PoSe₂ [C2/m]
functional: vdW-DF
hole conductivity effective mass (directional harmonic mean): 0.286 mₑ
Hill-averaged shear modulus GH: 10.94 GPa
isotropic Young's modulus in the Voigt–Reuss–Hill (VRH) scheme: 27.31 GPa
Poisson's ratio νH in the Hill approximation: 0.248

GaAlSe₂ [P6̄m2], on the lattice of GaAlTe2
functional: rVV10
remark: without LO-TO splitting
ω_max(Γ): 391 cm^-1

hexagonal La₂O₃ [P3̄m1], +5.4% shear strain between [1-100] and [0001]
functional: PET-MAD-S 1.6 (machine-learned potential)
E_strained − E_unstrained: 7.939 meV per atom
stress in shear: 2.958 GPa

MgNi₂Ga [P6₃/mmc]
functional: WC
theoretical energy gap: 0.00 eV

GaPOS₃ [P1], -1.2% uniaxial strain along [001]
functional: GGA-PBEsol
total (electronic + ionic) dielectric constant: 8.0

Bi8Te3S9 [Pm]
functional: r2SCAN+D3(BJ)
hole conductivity effective mass (directional harmonic mean): 0.534 mₑ
maximum zone-centre phonon frequency ω_max of the modelled cell: 290.7 cm^-1

Li [Im-3m], -2.4% uniaxial strain along [001]
functional: HISS
theoretical energy gap: 0.00 eV
expt.: unstrained Li (bcc, Im-3m): band gap 0 eV (a metal, no gap)

V₂Ta [P3̄m1]
functional: TM
electronic DOS in a window of about ±0.2 eV centered on the Fermi energy: 1.617 states/eV per atom
average Fermi velocity: 2.886 10⁵ m/s

In₃AlAs₃Sb [Pmm2]
functional: HSE06
polycrystalline shear wave velocity: 2.420 km s⁻¹
Debye temperature from elastic constants: 262.8 K

BaSr3Al8 [P3m1], on the lattice of BaCa3Al8
functional: r²SCAN
electronic DOS in a window of about ±0.4 eV centered on the Fermi energy: 0.443 states/eV per atom

Be₂HgZnTe₄ [P3m1]
functional: r²SCAN
me*: 0.15 mₑ

TlMgBiBr₆ [P312]
functional: LDA
theoretical direct gap Eg,dir: 2.842 eV

ZrSn₂Te₆ [C2/m]
functional: MACE-MPA-0 (machine-learned potential)
remark: doubtful: it includes the strain energy of another functional's geometry
E_form: -0.37 eV per atom

wurtzite ZnSe [P63mc], -4.5% biaxial strain in the (10-10) plane, other dimensions held
functional: r²SCAN
remark: without LO-TO splitting
ω_max(Γ): 255 cm^-1
expt.: unstrained ZnSe (zincblende, F-43m): highest zone-centre phonon 207 cm⁻¹ (Raman scattering)

Cd2SnO4 [Pbam]
functional: r²SCAN
mean atomic volume: 12.7 Å³ per atom
expt.: volume 12.51 Å³/atom (diffraction)

GaAl3As2PSb [Pm]
functional: MACE-MPA-0 (machine-learned potential)
K0: 70 GPa

BaSrCu2Si2 [P-3m1], on the lattice of BaCaCu2Si2
functional: GGA-PBEsol
theoretical energy gap: 0.00 eV

InBiTe₂ [R3̄m]
functional: HSE06
C44: 33.54 GPa
Poisson's ratio νH in the Hill approximation: 0.214
longitudinal wave velocity of the polycrystalline aggregate: 2.903 km s⁻¹
polycrystalline shear wave velocity: 1.751 km s⁻¹
Debye temperature from elastic constants: 178.4 K

Sr₃Al₂O₆ [I4/mmm], +1.6% biaxial strain in the (001) plane, other dimensions held
functional: rigid-ion Morse (force field)
E_strained − E_unstrained: 6.155 meV per atom
half-trace of the in-plane stress tensor (compression negative): 4.529 GPa

CoGe [Pnma]
functional: MS-B86bl
electronic DOS in a window of about ±0.2 eV centered on the Fermi energy: 0.762 states/eV per atom

In3AlAs4 [Pmm2]
functional: r2SCAN+SOC
mean atomic volume: 26.9 Å³ per atom

BaCaTe₂ [R3m]
functional: LDA
remark: doubtful: it includes the strain energy of another functional's geometry
E_form: -1.65 eV per atom

Mg₂InHf₃Ir₆ [Immm]
functional: HSE06
E_form: -0.91 eV per atom

TeSe₂ [C2]
functional: HSE06+D3(BJ)
theoretical energy gap: 1.21 eV